Simulation summary

compound & symmetry & case & experimental value & functional & remark & result \\
\hline
YLuAl2O6 & P-3m1 & - & - & PBEsol & - & calculated Eg^dir 3.849 eV \\
TiPtSe2Te2 & Pm & - & - & PBE+D3(BJ) & - & average distance from the Ti site to its 6 nearest neighbors 2.656 Å \\
SnSi2O6 & C222 & biaxial ε∥ = -1.5%, (100) plane & - & r²SCAN & - & calculated Eg^dir 3.858 eV \\
cubic Na2S & - & - & volume 23.39 Å³/atom (diffraction) & PBE+D4 & - & volume 23.0 Å^3/atom \\
Ir2PtPdSi4 & Pm & biaxial ε∥ = -3.6%, (001) plane & - & PBEsol & - & electronic DOS in a window of about ±0.2 eV centered on the Fermi energy 0.148 states/eV per atom; elastic strain energy 46.68 meV per atom; mean in-plane stress σ∥ (positive = tensile) -15.03 GPa \\
ThTi2O6 & C2/c & ε_[010] = -1%, uniaxial & - & HSE06 & - & calculated Eg^dir 5.052 eV \\
MgZnCl4 & C2/m & +1.6% biaxial strain in (100), no Poisson relaxation & - & PBE+D3(BJ) & doubtful & directionally averaged hole effective mass (harmonic mean) 1.929 m₀ \\
Ga2AlSb2As & P3m1 & - & - & PBEsol & - & calculated E_gap 0.18 eV \\
ZnO & P63/mmc & - & ZnO (P63mc): volume 11.90 Å³/atom (293 K, diffraction) & vdW-DF & - & volume 15.5 Å^3/atom \\
HfNbAlC & P-3m1 & ε_[0001] = +1.5%, uniaxial & - & PBE & - & volume 15.8 Å^3/atom \\
CoAl & R-3m & biaxial ε∥ = -1%, (0001) plane & - & PBE & - & volume 12.8 Å^3/atom \\
TaMoS2Se2 & P-6m2 & ε_[1-100] = -1.5%, uniaxial & - & PBE+D3(BJ) & - & volume 19.0 Å^3/atom \\
LiBrF6 & R-3 & - & - & PBEsol & - & bulk modulus K 8 GPa \\
Ba2TiSnO6 & P4/mmm & biaxial ε∥ = +1%, (001) plane & - & rigid-ion Morse (force field) & - & volume 13.6 Å^3/atom \\
MgCdAlGa3S8 & R3m & - & - & PBEsol & doubtful & directionally averaged hole effective mass (harmonic mean) 0.804 m₀ \\
AgGaSeTe & P-6m2 & - & - & PBE+D3(BJ) & - & electronic DOS in a window of about ±0.2 eV centered on the Fermi energy 0.345 states/eV per atom \\